Computed values

Ga$_4$AsSb$_3$ (No. 38) was studied in DFT (r2SCAN), where its lowest optical phonon frequency at Γ (imaginary shown as negative) equals 46.47 cm⁻¹, its κ$_l$,avg (300 K) equals 22.01 W/m-K and its average κ$_L$ at room temperature (isotopically pure) equals 22.44 W/m-K. In the lab, GaAs0.25Sb0.75 (alloy, F-43m) shows a thermal conductivity of 5.8 W/(m K) (ceramic, 300 K, total, hot pressed).
Within GW (G0W0 from r²SCAN), SnGe$_2$S$_6$ (No. 15) (at the lattice parameters of SnGe$_2$Se$_6$) is found to have a calculated E$_g$^dir of 3.162 eV.
Within PET-OMat-S+D3(BJ) (machine-learned potential), TiCl$_2$ (No. 160) is found to have a lowest optical phonon frequency at Γ (imaginary shown as negative) of 196.1 cm⁻¹.
RbSbO2 (C2/c) was studied in DFT (r2SCAN), where its G$_H$ equals 15.45 GPa, its Hill Young's modulus E$_H$ equals 39.15 GPa, its ν (Hill average) equals 0.267, its longitudinal wave velocity of the polycrystalline aggregate equals 3.208 km/s and its aggregate shear-wave velocity V$_S$ equals 1.810 km/s.
Within rev-vdW-DF2, AuSbAs (P3m1) is found to have an average DOS within approximately ±0.2 eV of the Fermi level of 0.496 states/eV per atom, a G$_H$ of 30.68 GPa, a Hill Young's modulus E$_H$ of 81.81 GPa, a C11 of 118.6 GPa, a C12 of 55.36 GPa and a C13 of 70.43 GPa.
Within DFT (PBEsol), YV$_2$Al$_4$ (No. 139) is found to have a volume of 16 A^3/atom.
SrAl2H2 (P-3m1) was studied in DFT (PBEsol) (remark: doubtful), where its electron-phonon resistivity at 300 K equals 26 uOhm cm.
Nb$_{10}$CrRe (No. 139) was studied in DFT (r2SCAN) (remark: without LO-TO splitting), where its ω$_{max}$(Γ) equals 248 cm⁻¹.
La2Mn2O3Se2 (I4/mmm) was studied in DFT (LDA), where its maximum site-projected spin moment equals 4.492 μB. When it is measured, the ordered moment is 4.223 μB (for Mn, 12 K, time-of-flight neutron powder diffraction).
Sr2SnO3Se (Ama2) was studied in DFT (r2SCAN) (remark: without LO-TO splitting), where its ω$_{max}$(Γ) equals 655 cm⁻¹.
ZrVWSi$_6$ (No. 42) was studied in DFT (PBEsol), where its Debye temperature from elastic constants equals 612.6 K.
Within PET-MAD-S 1.6+D3(BJ) (machine-learned potential), AlN (P42/mnm) (-1% biaxial strain in the (110) plane) is found to have a κ$_l$,avg (300 K) of 226.1 W/m-K, a lattice thermal conductivity perpendicular to the c axis at room temperature of 194.7 W/m-K, a c-axis lattice thermal conductivity at room temperature of 288.9 W/m-K and an average κ$_L$ at room temperature (isotopically pure) of 226.3 W/m-K. Experiment gives unstrained AlN (P63mc) a thermal conductivity of 170 W/(m K) (manufacturer's data). Experiment gives unstrained AlN (phase not stated) a thermal conductivity of 266 W/(m K) (ceramic, 293 K, sintered with Y2O3 96 h at 1900 C, no grain boundary phase left, 0.04 wt% O, laser flash). Experiment gives unstrained AlN (wurtzite, P63mc) a thermal conductivity of 250 W/(m K) (single crystal, 300 K).
MgCd$_2$Zn$_3$Se$_6$ (No. 25) was studied in DFT (PBEsol) (remark: doubtful), where its static ε$_r$ equals 10.
Within PET-MAD-S 1.6 (machine-learned potential), CsKPdCl$_4$ (No. 47) is found to have a lowest optical phonon frequency at Γ (imaginary shown as negative) of 60.19 cm⁻¹.
TiSSe (No. 11) was studied in r²SCAN+rVV10, where its lowest optical phonon frequency at Γ (imaginary shown as negative) equals 34.65 cm⁻¹.
Within DFT (r2SCAN), ZrMoN (P4/nmm) (at 4 GPa) is found to have an a of 3.201 Å, a c-axis length of 7.764 Å, a mass density of 8.400 g/cm3, an average distance from each atom to its closest neighbor of 2.209 Å, a shortest center-to-vertex distance in the N coordination polyhedron of 2.183 Å and a maximum distance from N to its first-shell neighbors of 2.270 Å.